Calculated properties

compound, symmetry, system, functional, remark, result, observed
NbCr2Se5S, Cm, -, rev-vdW-DF2, -, lattice parameter a 13.19 Å; unit cell dimension b 3.471 Å; cell length c 8.251 Å; crystal density 5.736 g/cc; mean nearest-neighbour (NN) spacing 2.444 Å; angle between the a and c axes of the conventional cell 107.0 degrees, -
Pt5Ag, P4/mmm, -, r²SCAN, -, lattice parameter a 2.781 Å; cell length c 12.09 Å; crystal density 19.25 g/cc; mean nearest-neighbour (NN) spacing 2.780 Å; minimum first-shell coordination distance d_min of Pt 2.779 Å; longest Pt bond length in the first coordination shell 2.885 Å, -
Ag2YGaGeO6, C2, at 1.5 GPa, HSE, -, lattice parameter a 5.328 Å; unit cell dimension b 9.291 Å; cell length c 6.294 Å; crystal density 5.861 g/cc; mean nearest-neighbour (NN) spacing 1.979 Å; minimum first-shell coordination distance d_min of Ge 1.865 Å, -
Ti4CoNi3Si4, Pm, under uniaxial strain of -4.5% in the [010] direction, r²SCAN, -, lattice parameter a 6.221 Å; unit cell dimension b 3.478 Å; cell length c 7.068 Å; crystal density 5.851 g/cc; mean nearest-neighbour (NN) spacing 2.354 Å; minimum first-shell coordination distance d_min of Ti 2.543 Å, -
ScZr3Co8, R3m, -, r²SCAN, -, lattice parameter a 4.825 Å; cell length c 23.64 Å; crystal density 8.258 g/cc; mean nearest-neighbour (NN) spacing 2.538 Å, -
Mo2VSi2, P4/mbm, -, r²SCAN, -, lattice parameter a 6.456 Å; cell length c 3.329 Å; crystal density 7.156 g/cc; mean nearest-neighbour (NN) spacing 2.471 Å; minimum first-shell coordination distance d_min of V 2.518 Å; longest V bond length in the first coordination shell 2.518 Å, -
FeCu2, Fmmm, -0.75% biaxial strain in the (001) plane, GGA-PBEsol, not the ground state, lattice parameter a 3.454 Å; unit cell dimension b 3.492 Å; cell length c 11.12 Å; crystal density 9.063 g/cc; mean nearest-neighbour (NN) spacing 2.456 Å; minimum first-shell coordination distance d_min of Cu 2.456 Å, -
C6H10Br2N2Pt, P21/c, -, HSE06+D3, -, lattice parameter a 10.15 Å; unit cell dimension b 8.925 Å; cell length c 11.41 Å; crystal density 3.069 g/cc; mean nearest-neighbour (NN) spacing 1.271 Å; angle between the a and c axes of the conventional cell 103.0 degrees, "a = 10.037, b = 9.073, c = 11.49 Å (single crystal, 190 K, single-crystal X-ray diffraction, on the paper's own axes)"
C6Br4O6Ru2, C2/m, -, HSE06+D3, -, lattice parameter a 10.80 Å; unit cell dimension b 7.495 Å; cell length c 9.443 Å; crystal density 3.133 g/cc; mean nearest-neighbour (NN) spacing 1.536 Å; angle between the a and c axes of the conventional cell 106.9 degrees, -
VReSe3Te, Pm, -2% biaxial strain in the (001) plane, r2SCAN+D3(BJ), -, lattice parameter a 5.858 Å; unit cell dimension b 3.218 Å; cell length c 6.705 Å; crystal density 7.905 g/cc; mean nearest-neighbour (NN) spacing 2.501 Å; minimum first-shell coordination distance d_min of Se 2.427 Å, -
CH4N2Se, P21212, at 1 GPa, HSE06+D3, doubtful: two programs disagree under rVV10, lattice parameter a 3.956 Å; unit cell dimension b 7.859 Å; relative change in volume ΔV/V0 -8.508 %, -
Fe2NiB, Pnma, -, GGA-PBEsol, -, lattice parameter a 5.279 Å; unit cell dimension b 6.506 Å; cell length c 4.329 Å; crystal density 8.095 g/cc; mean nearest-neighbour (NN) spacing 2.037 Å; minimum first-shell coordination distance d_min of B 2.015 Å, -
AgNCO, P21/m, at 4.5 GPa, r2SCAN+D3(BJ), -, lattice parameter a 3.113 Å; unit cell dimension b 5.868 Å; cell length c 5.487 Å; crystal density 4.988 g/cc; mean nearest-neighbour (NN) spacing 1.426 Å; minimum first-shell coordination distance d_min of C 1.194 Å, "AgNCO (P21/m): a = 5.474, b = 6.378, c = 3.417 Å (neutron powder diffraction, on the paper's own axes); AgNCO (P21/m) at ambient pressure: density 4 g/cm³ (293 K)"
TlGaSSe, P63mc, under uniaxial strain of +2.4% in the [11-20] direction, HSE06+D3, -, lattice parameter a 3.827 Å; cell length c 16.44 Å; crystal density 6.043 g/cc; mean nearest-neighbour (NN) spacing 2.512 Å; minimum first-shell coordination distance d_min of Ga 2.387 Å; longest Ga bond length in the first coordination shell 2.620 Å, -
La2Y3LuO9, P3m1, -, HSE, -, lattice parameter a 3.731 Å; cell length c 17.80 Å; crystal density 6.682 g/cc; mean nearest-neighbour (NN) spacing 2.311 Å; minimum first-shell coordination distance d_min of O 2.219 Å; longest O bond length in the first coordination shell 3.169 Å, -
Ti4GaC3, P63/mmc, -, r²SCAN, -, lattice parameter a 3.083 Å; cell length c 23.19 Å; crystal density 5.169 g/cc; mean nearest-neighbour (NN) spacing 2.194 Å; minimum first-shell coordination distance d_min of Ga 2.822 Å; longest Ga bond length in the first coordination shell 3.083 Å, a = 3.06 Å (MAX phase)